- Ga4PAs3 (#156), at 1.5 GPa: TASK calculated direct band gap 1.584 eV [experiment: Ga4PAs3 (alloy, F-43m): band gap 1.72 eV (film, photoluminescence)]
- wurtzite SiGe (P63mc), -2.4% biaxial strain in the (0001) plane, other dimensions held: DFT (PBEsol) strain energy per atom 17.58 meV per atom, avg. in-plane stress (+ = tension) -5.714 GPa
- CdMnS2 (#156): DFT-LDA (remark: not the ground state) magnetic moment 1.25 μB/atom
- Ni2AgCu3 (#6), +2.4% biaxial strain in the (001) plane: DFT (PBEsol) lattice parameter a 4.521 Å, lattice constant b 2.654 Å, unit-cell edge length c 6.155 Å, mass per unit volume 9.354 g cm⁻³, mean distance to the closest neighbouring atom 2.495 Å, shortest Cu–neighbor distance in the first coordination shell 2.460 Å